Calculated properties

Ni3Pt2CoMn2 (space group Amm2) was studied in GGA-PBEsol, where its density of states within about 0.2 eV of the Fermi level equals 1.032 states/eV per atom, its spin polarisation near the Fermi level equals 19.00 % and its largest spin moment on one atom equals 3.084 μB. Within PBEsol+SOC, WC-type molybdenum monocarbide is found to have a density of states within about 0.2 eV of the Fermi level of 0.217 states/eV per atom. Ni3Si (space group Pm-3m) (-2% biaxial strain in the (110) plane) was studied in LDA, where its density of states within about 0.2 eV of the Fermi level equals 0.503 states/eV per atom, its mean Fermi velocity equals 1.593 10⁵ m/s, its energy relative to the unstrained cell equals 12.54 meV/atom and its mean in-plane stress, positive in tension equals -10.02 GPa. Co (cobalt metal) (space group Pm-3n) was studied in GGA-PBEsol, where its density of states within about 0.2 eV of the Fermi level equals 1.180 states/eV per atom, its spin polarisation near the Fermi level equals -76.21 % and its largest spin moment on one atom equals 1.745 μB. In the lab, Co (P63/mmc) shows an ordered moment of 1.71 μB (powder, for Co).